| Crystal | Symmetry | Method | Atomic volume [Å^3/atom] | measured |
|---|---|---|---|---|
| Nb<sub>2</sub>LiKO<sub>6</sub> | P-3, #147 | r2SCAN+rVV10 | 15 | - |
| L10 CuAu | P4/mmm | DFT-r2SCAN | 15 | volume 14.39 Å³/atom (diffraction) |
| Bi<sub>3</sub>CaBa<sub>2</sub>K<sub>3</sub> | Imm2, #44 | DFT-PBE | 47 | - |
| AgBa<sub>2</sub>TeO<sub>6</sub> | I4/m, #87 | DFT-r2SCAN | 15 | - |